HSE06+D3(BJ) gives MgVI4 [R-3m] (+2.4% uniaxial strain along [11-20]) (remark: doubtful: the k-points may have missed a band edge, or a crossing of bands) a computed band-gap energy of 3.50 eV.
DFT (LDA) predicts that NaSrP [R-3m] has a computed band-gap energy of 0.78 eV.
Experiment gives ZnO2 (Pa-3) a band gap of 4.6 eV (nanostructure, optical absorption). DD-r2SCANH gives cubic zinc peroxide (under biaxial strain of +1% in the (110) plane) (remark: doubtful: the k-points may have missed a band edge, or a crossing of bands) a computed band-gap energy of 5.71 eV.
SCAN gives PtPd [#59] a computed band-gap energy of 0.00 eV.
DFT-PBEsol predicts that Y2SbTe [#12] has a computed band-gap energy of 0.00 eV.
DFT-PBEsol gives NiCo2Ge2 [#156] a computed band-gap energy of 0.00 eV.
DFT-PBEsol gives NbWGe2Si2 [Cmmm] a computed band-gap energy of 0.00 eV.
MS2 gives NaBeAs [#194] a computed band-gap energy of 1.71 eV.